Formula & Space group & System & observed & Method & Remark & Result \\
\hline
ZrMoN2 & R-3m & - & - & PET-MAD-S 1.6 (machine-learned potential) & - & K_0 248 GPa \\
FeB-type TiSi & Pnma & -1% uniaxial strain along [001] & - & TPSS & - & density of states within about 0.2 eV of the Fermi energy 0.289 states/eV per atom \\
double perovskite Y2MnNiO6 & - & - & - & PBE+U & - & formation enthalpy -2.87 eV per atom \\
aluminium tantalate (AlTaO4) & Cmmm & - & - & DFT-PBE & - & formation enthalpy -2.89 eV per atom \\
LiTlF4 & R-3m & - & - & DFT-PBE & - & Θ_D (elastic) 230.1 K \\
Ga2SeS & P-6m2 & P-6m2 order with 0% unlike pairs & - & DFT (r2SCAN) & doubtful: it includes the strain energy of another functional's geometry & total energy minus that of the P-6m2 configuration in which 33% of pairs are unlike 0.154 meV atom⁻¹ \\
KAg2PS4 & I-42m & at 4 GPa & - & PBEsol+D3 & doubtful & conduction-band effective mass 0.22 m₀ \\
B2 TiAu & - & - & volume = 17.23 Å³/atom (diffraction) & PW91 & - & volume per atom 17.5 Å^3/atom \\
AgSn & P3m1 & - & - & DFT-PBEsol & - & volume per atom 21.3 Å^3/atom \\
MoReS2Se2 & P3m1 & - & - & rev-vdW-DF2 & - & density of states within about 0.2 eV of the Fermi energy 0.515 states/eV per atom \\
LaAgPb5 & P4/mmm & +1.5% biaxial strain in the (001) plane, other dimensions held & - & DFT (r2SCAN) & - & density of states within about 0.2 eV of the Fermi energy 0.428 states/eV per atom \\
niobium dioxide (NbO2) & Fm-3m & - & NbO2 (I41/a): volume = 11.72 Å³/atom (diffraction) & DFT-PBEsol & - & volume per atom 10.1 Å^3/atom \\
Ga3As2Sb & Cm & +1.6% uniaxial strain along [001], other dimensions held & - & PET-OMat-S (machine-learned potential) & - & energy relative to the unstrained structure 2.071 meV atom⁻¹; uniaxial tensile stress (negative in compression) 1.588 GPa \\
potassium bismuthate (KBiO3) & Pm-3m & on the lattice of KNbO3 & - & DFT-PBEsol & - & polycrystalline shear wave velocity 3.700 km s⁻¹; Θ_D (elastic) 526.5 K \\
m-hafnium dioxide & - & +5.4% shear strain between [001] and [010] & - & DFT-PBE & - & conduction-band effective mass 1.54 m₀ \\
CsKBrI & P4mm & +2% biaxial strain in the (100) plane & - & PBEsol+SOC & - & calculated smallest valence-to-conduction band gap at the same k-point 3.602 eV \\
thallium arsenic selenide (Tl3AsSe3) & R3m & - & - & DFT-PBE & - & conduction-band effective mass 0.36 m₀ \\
cadmium diarsenide (CdAs2) & I4_122 & +1% biaxial strain in the (001) plane & - & DFT (r2SCAN) & - & volume per atom 25.8 Å^3/atom \\
MnPtNi6 & P4/mmm & on the lattice of MnCoNi6 & - & DFT-PBEsol & - & nearest-neighbor distance averaged over all atoms 2.435 Å; mean distance d_avg of the 12 nearest atoms from the Pt site 2.499 Å \\
NiAuIn & P3m1 & - & - & DFT (LDA) & - & calculated band-gap energy 0.00 eV \\
ScInAl2N4 & P3m1 & -0.75% biaxial strain in the (11-20) plane & - & GW (G0W0 from PBE) & - & calculated smallest valence-to-conduction band gap at the same k-point 2.656 eV \\
CsInCl4 & P4_2/nmc & - & - & DFT-PBE & - & calculated band-gap energy 3.83 eV \\
In3GaSe4 & P3m1 & - & - & PET-OMat-S+D3(BJ) (machine-learned potential) & - & formation enthalpy -0.49 eV per atom \\
BAl2N3 & P3m1 & - & - & DFT-PBE & - & calculated band-gap energy 3.10 eV \\